tetragonal Ga2In3 (100) surface [I4/mmm], film 5.1 angstroms in thickness / DFT-PBE / workfunction 4.12 eV
monoclinic AlAs2Ga3P2 (010) surface [Cm], film 9.8 angstroms in thickness / DFT-r2SCAN / CBM depth below vacuum 4.29 eV
PbZnO2 [P4mm], sheet, 1 layer / DFT (LDA) (remark: doubtful) / CBM depth below vacuum 2.32 eV
RuCoNi3Al5 [Amm2] / DFT-PBEsol / density of states within about 0.4 eV of the Fermi energy 0.472 states/eV per atom / DOS spin polarization near EF -0.90 % / maximum spin magnetic moment on a single atom 0.495 μ_B
Sb2Se3 [Pnma] / PBE+D3(BJ) / atomic volume 26.4 Å3/atom [experimental value: volume 26.92 Å³/atom (diffraction)]
triclinic As2In4NP [P1], neutral vacancy on the nitrogen sublattice (V(N)), 32-atom host supercell, chemical potentials taken from the elemental phases / SevenNet-l3i5 (machine-learned potential) / E_f 0.16 eV
hexagonal MoTaTe4 [P-6m2], neutral molybdenum on the tellurium site (Mo(Te)) (next to 3 Mo), 24-atom supercell / DFT-PBE / density of states within about 0.4 eV of the Fermi energy 0.592 states/eV per atom
cubic GaInPt (110) surface [F-43m], film 11.1 angstroms in thickness / DFT-PBE (remark: doubtful) / density of states within about 0.2 eV of the Fermi energy 0.488 states/eV per atom
rock-salt sodium chloride (001) surface, film 14.0 angstroms in thickness / DFT-PBE / CBM depth below vacuum 1.60 eV [experimental value: NaCl (rock salt, Fm-3m): electron affinity 0.5 eV (single crystal, from lowering of Na work function at Na colloids in NaCl, photoconductivity versus photoemission threshold)]
trigonal Al3AsSb2 [P3m1] / DFT-PBE / a 4.288 Å / lattice parameter c 10.49 Å
hexagonal GaInS2 [P6_3mc], 2D sheet, 3-layer-thick film / rVV10 (remark: doubtful) / ionization potential (IP) 6.36 eV
orthorhombic Mo2Si6W (001) surface [C222], film 19.9 angstroms in thickness / MS2 / workfunction 4.19 eV
L21 Cu2InLa / DFT-PBEsol / density of states within about 0.2 eV of the Fermi energy 0.393 states/eV per atom / ⟨vF⟩ 5.408 10⁵ m/s
AlBMo MAB phase / MACE-MPA-0 (machine-learned potential) / atomic volume 11.5 Å3/atom [experimental value: volume 11.61 Å³/atom (diffraction)]
trigonal MgO3Zn2 [P3m1], neutral vacancy on the oxygen sublattice (V(O)) (site 2 of 6), 36-atom supercell / DFT-PBEsol / calculated maximum bandgap in the neighbourhood of the Fermi energy 1.107 eV / calculated gap between the highest occupied and lowest unoccupied levels 1.107 eV [experimental value: MgO3Zn2 (alloy, P63mc): band gap 3.99 eV (film, optical transmission)]
chalcopyrite cadmium silicon arsenide (110) surface, film 8.5 angstroms in thickness / DFT-PBE / ionization potential (IP) 5.08 eV
α-silicon nitride [P31c], neutral vacancy on the nitrogen sublattice (V(N)) (site 3 of 4), 28-atom supercell / DFT-HSE06 (remark: doubtful) / total spin magnetic moment of the cell 0.000 μ_B / maximum spin magnetic moment on a single atom 0.000 μ_B
trigonal magnesium silicon nitride [P3m1], substitutional sulfur impurity at the nitrogen site (S(N)) (3-fold site), on 1 of 18 sublattice sites / r2SCAN0+D4 / calculated maximum bandgap in the neighbourhood of the Fermi energy 2.763 eV / calculated gap between the highest occupied and lowest unoccupied levels 0.000 eV [experimental value: undoped MgSiN2 (Pna21): band gap 5.6 eV (X-ray emission and absorption)]
TaSiC2 [R3m], (11-20) surface, 8.0 Å film / DFT-r2SCAN (remark: doubtful: it includes the strain energy of another functional's geometry) / γ_surf 1.96 J/m2
trigonal GeIn6N8Zn [P3m1], neutral vacancy on the nitrogen sublattice (V(N)) (site 4 of 4), 32-atom host supercell, chemical potentials taken from the elemental phases / DFT-PBEsol (remark: doubtful: it includes the strain energy of another functional's geometry) / E_f 1.83 eV
GeSiO4 [Pmn21], (100) surface, 6.9 Å film / PBE0@PBE / ionization potential (IP) 8.63 eV
3R-CuLaO2, neutral vacancy on the copper sublattice (V(Cu)), 32-atom host supercell, chemical potentials taken from the elemental phases / DFT-PBEsol / E_f 1.54 eV
tetragonal Bi2ClLaO4 [P4/mmm], neutral oxygen self-interstitial (O(i)), 32-atom host supercell, chemical potentials taken from the elemental phases / DFT-PBEsol / E_f 1.51 eV
silver subfluoride (Ag2F) [P-3m1], neutral Ag vacancy, 27-atom cell / DFT-r2SCAN / mean outward NN displacement Δr around the defect 0.059 Å / maximum host-atom displacement Δr_max 0.075 Å